First-principles data

Formula & Space group & System & observed & Functional & Remark & Total magnetic moment per atom [Bohr magnetons per atom] \\
\hline
MnCo$_{3}$Fe$_{2}$Ni$_{2}$ & P$\bar{4}$m2, no. 115 & - & - & HSE06 & not the ground state & 2.02 \\
AuNiCo6In4 & P3m1 & on the lattice of AuAgCo6In4 & - & vdW-DF2 & - & 0.65 \\
CrRuP & Pnma, no. 62 & external pressure of 7.5 GPa & - & LDA (VWN) & - & 0.00 \\
NpAl3 & Pm-3m & +3% uniaxial strain along [110] & - & LDA+SOC & not the ground state & 0.80 \\
B20 MnSi & P213 & - & saturation moment per atom 0.2 μB (cubic B20, single crystal, SQUID magnetometry) & WC & - & 0.46 \\
Fe$_{3}$Co$_{4}$Ga$_{2}$ & P$\bar{3}$m1, no. 164 & - & - & PBEsol & - & 1.41 \\
Ni$_{3}$Rh$_{3}$Al$_{2}$ & Pmmm, no. 47 & in the Pt$_{3}$Rh$_{3}$Al$_{2}$ lattice & - & optB88-vdW & - & 0.11 \\
MnCo$_{3}$ & P6$_{3}$/mmc, no. 194 & - & Co0.75Mn0.25 (alloy, Fm-3m): saturation moment per atom 0.5 μB (magnetisation) & HSE06 & - & 2.55 \\
Y$_{6}$FeBi$_{2}$ & P$\bar{6}$2m, no. 189 & in the Y$_{6}$FeSb$_{2}$ lattice & - & LDA & - & 0.00 \\
U$_{2}$OsC$_{2}$ & I4/mmm, no. 139 & biaxially strained by +1.2% in the (001) plane & - & r2SCAN & - & 0.40 \\
Ge$_{2}$MnSe$_{4}$ & C2/m, no. 12 & parallel spins & - & PBEsol & - & 0.47 \\
VFeCoNi & Pmmm, no. 47 & in the VFeCoAg lattice & - & r2SCAN & doubtful: it relaxed to a cell whose proportions differ from the given one's by over 8% & 0.46 \\
Mn4Co2GaSi & P-4m2 & +1.2% biaxial strain in the (001) plane & - & MS-PBEl & doubtful & 0.62 \\
tetragonal double perovskite Sr$_{2}$FeNbO$_{6}$ & - & - & - & r2SCAN & not the ground state & 0.50 \\
MgV5O12 & C2 & -1% uniaxial strain along [100] & - & PBEsol & - & 0.17 \\
TiVSn$_{2}$S$_{8}$ & P$\bar{3}$m1, no. 164 & - & - & rVV10 & - & 0.08 \\